Calculated properties

(100) CuThPO surface (space group No. 129), 7.7 Å film | hybrid DFT (HSE06) | calculated minimum direct band gap: 0.693 eV
In5AsSb4 (space group Imm2), (100) surface, 9.1 Å film | hybrid DFT (HSE06) | calculated minimum direct band gap: 1.333 eV
Sn2ZrS2Se4 (space group No. 12) | r²SCAN+rVV10 | calculated minimum direct band gap: 0.951 eV
AlGaAsSb (space group No. 160) | r²SCAN+D4 (remark: doubtful: the gap is so narrow that the bands may be crossed or inverted) | calculated minimum direct band gap: 0.118 eV
(10-10) ZnCd5Te6 surface (space group No. 157), 13.6 Å film | DFT (r2SCAN) | calculated minimum direct band gap: 1.841 eV
(11-20) SrBaLi2Sb2 surface (space group No. 164), 12.1 Å film | hybrid DFT (HSE06) | calculated minimum direct band gap: 1.549 eV
(110) ZnCdS2 surface (space group No. 26), 10.2 Å film | hybrid DFT (HSE06) | calculated minimum direct band gap: 2.810 eV
In2SeS (space group P63mc), sheet, 4 layers | rVV10 | calculated minimum direct band gap: 0.578 eV
Al4PAs2Sb (space group No. 121) | hybrid DFT (HSE06) | calculated minimum direct band gap: 1.820 eV | harmonic mean of the directional hole effective masses: 0.327 m_0
CaPtAs (space group Pmc21), (110) surface, 7.8 Å film | DFT-PBEsol (remark: doubtful: the gap is so narrow that the bands may be crossed or inverted) | calculated minimum direct band gap: 0.119 eV
(100) AlZn2NO2 surface (space group No. 36), 9.5 Å film | N12-SX | calculated minimum direct band gap: 3.644 eV
Cd4ZnS4Se (space group Imm2), (010) surface, 4.1 Å film | DFT (r2SCAN) | calculated minimum direct band gap: 2.386 eV
TaBa2RbO5 (space group No. 71) | HSE03 | calculated minimum direct band gap: 4.590 eV
(110) AlGaIn2S6 surface (space group No. 15), 8.3 Å film | HSE03 | calculated minimum direct band gap: 2.618 eV
Sn4HfSSe9 (space group No. 8), free-standing 2D crystal, 1 layer | rev-vdW-DF2 | calculated minimum direct band gap: 0.735 eV
SnW2S4Se2 (space group No. 8) | HSE06@PBE | calculated minimum direct band gap: 0.935 eV
α-TeO2 | DFT (LDA) | calculated minimum direct band gap: 2.944 eV [measured: smallest direct gap 3.79 eV (alpha-TeO2 (paratellurite), powder, diffuse reflectance spectroscopy)]
ZnCaAsCl (space group No. 166), free-standing 2D crystal, 2 layers | DFT (LDA) | calculated minimum direct band gap: 1.156 eV
InAgMg2S4 (space group No. 8) | hybrid DFT (HSE06) | calculated minimum direct band gap: 1.741 eV
(0001) Nb2O3 surface (space group No. 148), 9.6 Å film | hybrid DFT (HSE06) | calculated minimum direct band gap: 0.881 eV
In2RbCsO2 (space group No. 8) | DFT-PBEsol | calculated minimum direct band gap: 1.269 eV
BiCuS2 (space group No. 43) | hybrid DFT (HSE06) | calculated minimum direct band gap: 1.334 eV [measured: BiCuS2 (Pnma): band gap 1.65 eV (approximate value)]
Sn2HfS6 (space group No. 12), free-standing 2D crystal, 2 layers | HSE06@PBE | calculated minimum direct band gap: 2.347 eV
(010) Al2GaInP2Sb2 surface (space group No. 8), 8.3 Å film | HSE06@PBE | calculated minimum direct band gap: 1.645 eV